Q: What does HSE06@PBE give for the (001) surface of zabuyelite (Li$_{2}$CO$_{3}$) (8.7 Å slab)?
A: The calculated E$_{g}$^dir is 6.875 eV.
In the lab, bulk Li2CO3 (C2/c) shows an optical gap of 7.5 eV (roughly, between 7.1 and 7.6 eV by the onset's assumed shape, at 295 K, by reflection electron energy loss spectroscopy).

Q: What does PBEsol give for P substituting for C (site 4 of 4) in MoSi3C4 in P3m1 (1 in 16)?
A: The electronic DOS in a window of about ±0.4 eV centered on the Fermi energy is 0.270 states/eV per atom.

Task: estimate the PBE result for Sn2CuAu in P-3m1.
Answer: electronic DOS in a window of about ±0.4 eV centered on the Fermi energy 0.378 states/eV per atom

Task: estimate the PBE result for the (11$\bar{2}$0) surface of ZrMoN$_{2}$ in P$\bar{6}$m2, No. 187 (6.0 Å slab).
Answer: average nearest-neighbour interatomic distance 2.069 Å, slab thickness d between the centres of the outermost atoms 4.645 Å and smallest interatomic separation 1.987 Å

Task: estimate the PBE result for a (110)-oriented film of WGeSi (thickness of about 9 Å, with substitution of the outermost Ge by Pt).
Answer: electronic DOS in a window of about ±0.2 eV centered on the Fermi energy 0.654 states/eV per atom

Task: estimate the r2SCAN result for the neutral H interstitial in Pt (27-atom simulation cell, with respect to the elemental phases).
Answer: E$_{f}$ 0.72 eV

Task: estimate the PBE result for a P-for-Ge substitution in Si$_{4}$Ge$_{3}$C in P$\bar{4}$3m, No. 215 (1 of 12 replaced) (remark: doubtful).
Answer: electronic DOS in a window of about ±0.4 eV centered on the Fermi energy 0.133 states/eV per atom

Q: What does PBEsol give for a (110)-oriented film of NiAl (around 14 Å in thickness)?
A: The lattice constant a is 2.862 Å, the b-axis length is 4.047 Å, the average nearest-neighbour interatomic distance is 2.451 Å and the height difference Δz between the highest and lowest atoms is 12.32 Å.

Task: estimate the PBE result for the (001) surface of PtBiTe in P213 (10.1 Å film).
Answer: surface energy σ 0.38 J/m²

Q: What does PBEsol give for the (001) surface of B20 MnSi (8.9 Å slab)?
A: The electronic DOS in a window of about ±0.2 eV centered on the Fermi energy is 0.604 states/eV per atom, the spin polarization near the Fermi level is -32.00 % and the maximum site-projected spin moment is 2.434 Bohr magnetons.

Q: What does HSE06 give for the (100) surface of NbP$_{2}$ in C2/m, No. 12 (11.6 Å slab)?
A: The work function φ is 3.69 eV.

Q: What does PBE give for the (010) surface of HfPtSi in Pnma, No. 62 (7.8 Å slab)?
A: The average nearest-neighbour interatomic distance is 2.535 Å, the slab thickness d between the centres of the outermost atoms is 6.254 Å and the smallest interatomic separation is 2.385 Å.

Q: What does r2SCAN give for the (11-20) surface of CsLiS in P63/mmc (6.4 Å film)?
A: The valence band maximum below the vacuum level is 3.77 eV.

Q: What does PBE give for the (11$\bar{2}$0) surface of WC-type TaC (6.0 Å slab) (remark: doubtful: it includes the strain energy of another functional's geometry)?
A: The surface energy σ is 2.64 J/m².
In experiments on TaC (phase not stated), the mean surface energy is 1.29 J/m² (1373 K).

Q: What does HSE06@PBE give for the (010) surface of cotunnite (PbCl2) in Pnma (9.0 Å film)?
A: The calculated E$_{g}$^dir is 4.544 eV.
Experiment gives bulk PbCl2 (orthorhombic, Pnma) a band gap of 4.86 eV (5 K, from n=1 and n=2 excitons, assumed hydrogenic, exciton series).

Task: estimate the PBEsol result for Sc$_{3}$In$_{2}$N$_{5}$ in C2/m, No. 12.
Answer: shear modulus (VRH average) 120.6 GPa, E$_{VRH}$ 300.9 GPa, Hill-averaged Poisson ratio 0.247, polycrystalline longitudinal sound velocity 7.650 km s⁻¹ and polycrystalline transverse sound velocity 4.433 km s⁻¹

Q: What does EAM (force field) give for the (100) surface of AlCu in C2/m, No. 12 (7.6 Å slab)?
A: The surface energy σ is 1.37 J/m².

Q: What does PBE+D4 give for the (0001) surface of A7 Sb (11.1 Å slab)?
A: The electronic DOS in a window of about ±0.2 eV centered on the Fermi energy is 0.073 states/eV per atom.

Q: What does PBEsol give for a Ti-for-Si substitution in Ba$_{3}$SiO$_{5}$ in I4/mcm, No. 140 (1 of 4 replaced)?
A: The lattice constant a is 7.222 Å, the length of lattice vector c is 11.37 Å, the mean dopant–neighbour distance over the 4 closest atoms is 1.801 Å and the relative variation of the volume per atom is 1.384 %.

Q: What does PBEsol+D3(BJ) give for InAl$_{2}$GaO$_{6}$ in R3, No. 146?
A: The average electron effective mass is 0.27 m₀.

Task: estimate the PBEsol result for K$_{3}$NaTeSeO$_{8}$ in P3m1, No. 156 (remark: doubtful: the cell and its end members may not have kept one structure).
Answer: mixing energy relative to K$_{3}$NaSe$_{2}$O$_{8}$ and K$_{3}$NaTe$_{2}$O$_{8}$ in the P$\bar{3}$m1 structure 5.430 meV per atom

Q: What does PBEsol give for a neutral vacant O site (3-fold site) in SnSiO$_{4}$ in Cmmm, No. 65 (supercell of 24 atoms)?
A: The max. displacement of host atoms is 0.235 Å.

Task: estimate the PBEsol result for the (010) surface of Al2GaAs3 in Imm2 (18.3 Å film).
Answer: calculated E$_{g}$^dir 1.441 eV

Task: estimate the LAK result for Se substituting for Sb in NaSnSb in P63mc (1 in 8).
Answer: calculated HOMO-LUMO gap 0.000 eV

Q: What does LDA+U give for a freestanding sheet of CdCl2-type CoCl$_{2}$ in R$\bar{3}$m, No. 166 (layer count 1) (remark: doubtful: the run may have ended in a false, metastable or unconverged electronic or spin state)?
A: The work function φ is 6.80 eV.

Q: What does r2SCAN give for YSc$_{2}$Al$_{3}$N$_{6}$ in Cm, No. 8?
A: The atomic volume is 11.0 Å³ per atom.

Task: estimate the PET-MAD-S 1.6 (machine-learned potential) result for a neutral Ta antisite on the Ti site (site 2 of 3) in TaTi$_{3}$Si$_{4}$ in Pmmm, No. 47 (32-atom simulation cell, with respect to the elemental phases).
Answer: E$_{f}$ 0.72 eV

Q: What does PET-MAD-S 1.6 (machine-learned potential) give for Hf$_{2}$Zr$_{2}$N$_{3}$ in R3m, No. 160?
A: The elastic constant C$_{11}$ is 301.6 GPa, the elastic constant C$_{12}$ is 105.8 GPa, the elastic constant C$_{13}$ is 99.76 GPa, the elastic constant C$_{33}$ is 350.1 GPa and the elastic constant C$_{44}$ is -4.52 GPa.

Q: What does LDA give for the (110) surface of C1b NiMnSb (10.3 Å slab)?
A: The magnetic moment is 1.34 μB/atom.

Task: estimate the PBEsol result for the (110) surface of Cr$_{2}$In in I4/mmm, No. 139 (8.5 Å slab).
Answer: electronic DOS in a window of about ±0.2 eV centered on the Fermi energy 0.747 states/eV per atom

Q: What does PBEsol give for Sn$_{3}$PbSe$_{3}$S in P4/mmm, No. 123?
A: The calculated VBM–CBM gap is 0.00 eV.

Q: What does rigid-ion Morse (force field) give for SnSi$_{3}$O$_{8}$ in Pmmm, No. 47?
A: The atomic volume is 9.2 Å³ per atom.